Simulation summary

Cu2NiAl [#225], external pressure of 6 GPa by DFT-PBEsol => lattice constant a 5.647 Å, density 7.846 g/cm³, mean distance to the nearest neighbour 2.445 Å, mean distance from the Cu site to its 8 nearest neighbours 2.445 Å
hexagonal diamond elemental silicon, -1.5% biaxial strain parallel to (0001) by DFT-PBEsol => lattice constant a 3.769 Å, lattice constant c 6.363 Å, density 2.384 g/cm³, mean distance to the nearest neighbour 2.326 Å, shortest distance from Si to its first shell of neighbours 2.326 Å, longest distance from Si to its first shell of neighbours 2.361 Å [lab value: unstrained Si (diamond, Fd-3m): density 2.32 g/cm³ (295 K); unstrained Si (δ-Si, α-La type, P63/mmc): a = 3.8, c = 6.28 Å (decompressed from β-Si)]
cubic niobium mononitride, external pressure of 1.5 GPa by DFT-PBEsol => lattice constant a 4.372 Å, density 8.498 g/cm³, mean distance to the nearest neighbour 2.186 Å, shortest distance from Nb to its first shell of neighbours 2.186 Å, longest distance from Nb to its first shell of neighbours 2.186 Å, change in volume -0.443 % [lab value: NbN (cubic, Fm-3m) at ambient pressure: density 8.47 g/cm³ (298 K); NbN (fcc, Fm-3m) at ambient pressure: a = 4.4 Å]
Ni4GeSi3 [#6], +2.4% biaxial strain parallel to (001) by DFT-PBEsol => lattice constant a 5.307 Å, lattice constant b 3.447 Å, lattice constant c 5.440 Å, density 6.535 g/cm³, mean distance to the nearest neighbour 2.298 Å, shortest distance from Ni to its first shell of neighbours 2.277 Å
NiAgCu2In2 [P-6m2] by DFT-PBE => lattice constant a 4.542 Å, lattice constant c 5.504 Å, density 8.838 g/cm³, mean distance to the nearest neighbour 2.616 Å
ScAlN2 [#123], +2% biaxial strain parallel to (001) by DFT-PBE => lattice constant a 3.124 Å, lattice constant c 4.293 Å, density 3.961 g/cm³, mean distance to the nearest neighbour 2.147 Å, shortest distance from Sc to its first shell of neighbours 2.147 Å, longest distance from Sc to its first shell of neighbours 2.209 Å
MnP-type FeP [Pnma] by DFT-PBEsol => lattice constant a 5.103 Å, lattice constant b 3.008 Å, lattice constant c 5.716 Å, density 6.572 g/cm³, mean distance to the nearest neighbour 2.208 Å [lab value: a = 5.099, b = 3.251, c = 5.695 Å (diffraction, on the paper's own axes), density 6.07 g/cm³ (MnP type, 298 K)]
Ru2Rh [#15], +2.4% [001] uniaxial strain by DFT-r2SCAN => lattice constant a 8.145 Å, lattice constant b 4.669 Å, lattice constant c 5.198 Å, density 12.30 g/cm³, mean distance to the nearest neighbour 2.634 Å, shortest distance from Ru to its first shell of neighbours 2.634 Å